Simulation summary

* Zr2InN [P63/mmc]: PBE electronic density of states near the Fermi level (within about 0.2 eV) 0.417 states/eV per atom
* Pd [Fm-3m], +1.5% biaxial strain in the (001) plane: LDA electronic density of states near the Fermi level (within about 0.2 eV) 2.125 states/eV per atom, Fermi-surface average of v_F 2.987 10⁵ m/s, free-carrier plasma energy averaged over all directions 7.502 eV, ħω_p,ab 7.510 eV, Drude plasma frequency for light polarized along c 7.486 eV, orientationally averaged ρλ figure of merit 4.045 10⁻¹⁶ Ω m² [measured: unstrained Pd (Fm-3m): plasma energy 5.5 eV, plasma energy 5.67 eV (from infrared Drude fit, optical)]
* L12 YIn₃, pressurized to 4 GPa: LDA electronic density of states near the Fermi level (within about 0.2 eV) 0.430 states/eV per atom
* TaVN₂ [P6̄m2, hexagonal], in the unit cell of TaNbN₂: PBE (remark: doubtful) electronic density of states near the Fermi level (within about 0.2 eV) 0.084 states/eV per atom
* D022 niobium trialuminide [I4/mmm, tetragonal], uniaxial strain ∥ [110]: +2%: r2SCAN electronic density of states near the Fermi level (within about 0.2 eV) 0.117 states/eV per atom, free-carrier plasma energy averaged over all directions 1.534 eV, orientationally averaged ρλ figure of merit 79.22 10⁻¹⁶ Ω m², energy difference ΔE with respect to the unstrained lattice 5.961 meV/atom, σ (uniaxial, tension positive) 5.899 GPa
* ZrVC [R3m, rhombohedral]: r2SCAN electronic density of states near the Fermi level (within about 0.2 eV) 0.790 states/eV per atom, Fermi-surface average of v_F 3.215 10⁵ m/s
* IrCu [P4/mmm, tetragonal], in the unit cell of NiCu: LDA electronic density of states near the Fermi level (within about 0.2 eV) 1.045 states/eV per atom, Fermi-surface average of v_F 4.732 10⁵ m/s
* WIr2Ti [P4/mmm]: PBEsol electronic density of states near the Fermi level (within about 0.2 eV) 0.827 states/eV per atom, Fermi-surface average of v_F 4.206 10⁵ m/s, Voigt–Reuss–Hill shear modulus 125.6 GPa, Hill-averaged Young's modulus 330.1 GPa, elastic tensor component C11 534.1 GPa, elastic tensor component C12 143.4 GPa
* MgPdBi [F4̄3m, cubic]: LDA electronic density of states near the Fermi level (within about 0.2 eV) 0.370 states/eV per atom, Fermi-surface average of v_F 8.665 10⁵ m/s
* Cu3Au-type ScPt₃, +4.5% uniaxial deformation along [001], cell otherwise fixed: PBEsol electronic density of states near the Fermi level (within about 0.2 eV) 0.713 states/eV per atom, Fermi-surface average of v_F 3.718 10⁵ m/s, free-carrier plasma energy averaged over all directions 4.636 eV, ħω_p,ab 4.669 eV, Drude plasma frequency for light polarized along c 4.568 eV, orientationally averaged ρλ figure of merit 10.47 10⁻¹⁶ Ω m²
* ZrNb₂C₃ [P3̄m1, trigonal]: PBEsol electronic density of states near the Fermi level (within about 0.2 eV) 0.314 states/eV per atom, free-carrier plasma energy averaged over all directions 5.496 eV, ħω_p,ab 5.557 eV, Drude plasma frequency for light polarized along c 5.371 eV, orientationally averaged ρλ figure of merit 11.17 10⁻¹⁶ Ω m², in-plane ρλ product 11.02 10⁻¹⁶ Ω m²
* WRuN [P4/nmm]: revTPSS electronic density of states near the Fermi level (within about 0.2 eV) 0.671 states/eV per atom
* TaVN [P3m1, trigonal], in the unit cell of TaVC: rev-vdW-DF2 electronic density of states near the Fermi level (within about 0.2 eV) 0.490 states/eV per atom, Fermi-surface average of v_F 4.583 10⁵ m/s
* rocksalt hafnium(IV) carbide: PBEsol electronic density of states near the Fermi level (within about 0.2 eV) 0.145 states/eV per atom, free-carrier plasma energy averaged over all directions 3.544 eV, orientationally averaged ρλ figure of merit 27.17 10⁻¹⁶ Ω m²
* rhombohedral Sb [R-3m]: r2SCAN (remark: doubtful) electronic density of states near the Fermi level (within about 0.2 eV) 0.057 states/eV per atom
* YAg₂Cd [Fm3̄m, cubic]: LDA electronic density of states near the Fermi level (within about 0.2 eV) 0.645 states/eV per atom, Fermi-surface average of v_F 5.289 10⁵ m/s
* ordered Hf₀.₅Ti₁.₅N [Amm2, orthorhombic]: PBE+SOC electronic density of states near the Fermi level (within about 0.2 eV) 0.464 states/eV per atom
* TiAgAl₂ [P3m1, trigonal]: optB88-vdW electronic density of states near the Fermi level (within about 0.2 eV) 0.948 states/eV per atom, Fermi-surface average of v_F 2.313 10⁵ m/s
* rocksalt titanium(IV) carbide: LDA electronic density of states near the Fermi level (within about 0.2 eV) 0.149 states/eV per atom, Voigt–Reuss–Hill shear modulus 197.1 GPa, Hill-averaged Young's modulus 480.2 GPa, elastic tensor component C11 592.7 GPa, elastic tensor component C12 129.7 GPa, elastic tensor component C44 177.0 GPa [measured: shear modulus 182 GPa (isotropic average of measured elastic constants), Young's modulus 460 GPa (cubic), C11 512 GPa (single crystal), C12 110 GPa (single crystal), C44 175 GPa]
* HfIr3 [Pm-3m], +1.2% biaxial strain in the (001) plane: PBE electronic density of states near the Fermi level (within about 0.2 eV) 0.680 states/eV per atom, Fermi-surface average of v_F 5.067 10⁵ m/s
* fcc copper, +3% uniaxial deformation along [111], cell otherwise fixed: PBE+D3 electronic density of states near the Fermi level (within about 0.2 eV) 0.298 states/eV per atom, Fermi-surface average of v_F 10.99 10⁵ m/s, free-carrier plasma energy averaged over all directions 9.013 eV, ħω_p,ab 9.027 eV, Drude plasma frequency for light polarized along c 8.985 eV, orientationally averaged ρλ figure of merit 6.685 10⁻¹⁶ Ω m² [measured: unstrained Cu (Fm-3m): plasma energy 9 eV (approximate, Drude plasma energy), plasma energy 8.88 eV (Drude fit to measured dielectric function), plasma energy 9.3 eV (bulk)]
* AuIn2 [Fm-3m]: RPBE electronic density of states near the Fermi level (within about 0.2 eV) 0.340 states/eV per atom, Fermi-surface average of v_F 11.68 10⁵ m/s
* PbAlGeH [P3m1, trigonal], in the unit cell of BaAlGeH: PBEsol electronic density of states near the Fermi level (within about 0.2 eV) 0.147 states/eV per atom
* Cd₃SnSe₄ [P4/mmm, tetragonal]: PBE electronic density of states near the Fermi level (within about 0.2 eV) 0.153 states/eV per atom
* ordered NbAs₀.₅P₀.₅ [P6̄m2, hexagonal]: PBEsol electronic density of states near the Fermi level (within about 0.2 eV) 0.224 states/eV per atom, Fermi-surface average of v_F 3.127 10⁵ m/s, Voigt–Reuss–Hill shear modulus 114.7 GPa, Hill-averaged Young's modulus 285.4 GPa, elastic tensor component C11 263.0 GPa, elastic tensor component C12 107.6 GPa
* Heusler ScCu₂In [Fm3̄m, cubic]: PBEsol electronic density of states near the Fermi level (within about 0.2 eV) 0.362 states/eV per atom, Fermi-surface average of v_F 6.084 10⁵ m/s, Voigt–Reuss–Hill shear modulus 51.51 GPa, Hill-averaged Young's modulus 133.8 GPa, elastic tensor component C11 146.5 GPa, elastic tensor component C12 93.08 GPa
* Ga₂BAs₂Sb [I4̄m2, tetragonal]: PBEsol electronic density of states near the Fermi level (within about 0.2 eV) 0.058 states/eV per atom, Voigt–Reuss–Hill shear modulus 42.33 GPa, Hill-averaged Young's modulus 107.0 GPa, elastic tensor component C11 130.7 GPa, elastic tensor component C12 41.07 GPa, elastic tensor component C13 52.42 GPa
* B11 TiAg: PBE+rVV10L electronic density of states near the Fermi level (within about 0.2 eV) 0.472 states/eV per atom
* Ru2RhPt [P4mm]: PBE electronic density of states near the Fermi level (within about 0.2 eV) 1.141 states/eV per atom, Fermi-surface average of v_F 4.657 10⁵ m/s, free-carrier plasma energy averaged over all directions 7.898 eV, ħω_p,ab 8.457 eV, Drude plasma frequency for light polarized along c 6.639 eV, orientationally averaged ρλ figure of merit 4.593 10⁻¹⁶ Ω m²
* AuGa2 [Fm-3m], +1.5% biaxial strain in the (001) plane: LDA (VWN) electronic density of states near the Fermi level (within about 0.2 eV) 0.318 states/eV per atom, Fermi-surface average of v_F 11.02 10⁵ m/s
* Ag [Fm-3m], at 9 GPa: PBEsol electronic density of states near the Fermi level (within about 0.2 eV) 0.253 states/eV per atom, Fermi-surface average of v_F 14.42 10⁵ m/s, Voigt–Reuss–Hill shear modulus 47.63 GPa, Hill-averaged Young's modulus 130.7 GPa, elastic tensor component C11 202.6 GPa, elastic tensor component C12 153.8 GPa [measured: Ag (Fm-3m) at ambient pressure: C12 89.4 GPa (single crystal); Ag (fcc, Fm-3m) at ambient pressure: shear modulus 30.3 GPa, Young's modulus 75.8 GPa, C11 120 GPa (single crystal, 298 K)]